Simulation summary

Compound & Space group & System & Functional & Theoretical smallest direct gap [eV] & experiment \\
\hline
monoclinic Ge3N8Si3 & C2 & -4.5% strain applied along the [001] axis & HSE06@PBE & 4.379 & - \\
tetragonal AsMgNa & P4/nmm & pressurized to 2 GPa & WC & 1.199 & - \\
rhombohedral Pb2S3SeSn2 & R3m & - & HSE06 hybrid DFT & 0.406 & - \\
rhombohedral CdO2Zn & R3m & +3% strain applied along the [0001] axis & B3LYP & 1.622 & - \\
zincblende CdSe & F-43m & +1% strain applied along the [110] axis & PBE0 & 2.008 & unstrained CdSe (sphalerite, F-43m): band gap = 1.7 eV (300 K, direct) \\
trigonal Ga3InTe4 & P3m1 & - & r2SCAN+rVV10 & 0.644 & - \\
triclinic AlAuF12Pt2 & P-1 & - & r2SCAN meta-GGA & 1.152 & - \\
monoclinic O7P2Pb2 & P21/c & - & DFT-LDA & 3.859 & - \\
MgCdZn8O10 & P3m1 & +2% uniaxial strain along [1-100], other dimensions held & vdW-DF-C09 & 0.314 & - \\
monoclinic AlGaInP3 & Cm & uniaxially strained by +1% along [010], zero transverse strain & DFT (PBEsol) & 1.562 & - \\
cubic GeO6Sr2Zr & Fm-3m & - & B3LYP & 6.362 & - \\
hexagonal O2Si & P6222 & under biaxial strain of +0.5% in the (0001) plane & PBE0@PBE & 8.413 & unstrained O2Si (P42/mnm): optical gap = 8.75 eV (single crystal, 290 K, optical absorption threshold) \\
Sc2AlN3 & Immm & - & rVV10 & 1.650 & - \\
vaterite CCaO3 (Ama2 model) & - & pressurized to 5 GPa & HSE06@PBE & 7.112 & - \\
cubic CMg3Te & Pm-3m & under biaxial strain of +1.6% in the (001) plane & PBEsol+D3(BJ) & 0.638 & - \\
open-framework Si (Si24) & Cmcm & pressurized to 6 GPa & GFN1-xTB (tight binding) & 0.448 & Si (Cmcm) at ambient pressure: smallest direct gap = 1.39 eV (powder, optical absorption edge) \\
trigonal C2SiTi & P3m1 & in the HfSiC2 lattice & DFT (PBE) & 1.085 & - \\
BrF3 & Cmc21 & +1% biaxial strain in the (001) plane & GW (G₀W₀@PBE) & 5.592 & - \\
AlNbO4 & Pbcn & +1.2% biaxial strain in the (001) plane & DFT (PBEsol) & 2.851 & - \\
hexagonal AlBBaF2O3 & P-62c & uniaxially strained by +1.5% along [0001], zero transverse strain & HSE06@PBE & 8.271 & unstrained AlBBaF2O3 (P-62c): optical gap = 7.52 eV (UV absorption edge) \\
orthorhombic Ga2InN3 & Imm2 & - & HSE06 hybrid DFT & 1.846 & - \\
orthorhombic Mg5O6Zn & Cmmm & pressurized to 5 GPa & r2SCAN meta-GGA & 5.009 & - \\
B1 PbTe & - & pressurized to 3 GPa & r2SCAN meta-GGA & 0.893 & PbTe (rocksalt, Fm-3m) at ambient pressure: smallest direct gap = 0.32 eV (300 K, direct) \\
orthorhombic O6Pb2ScTa & Pmm2 & - & HSEsol & 3.725 & - \\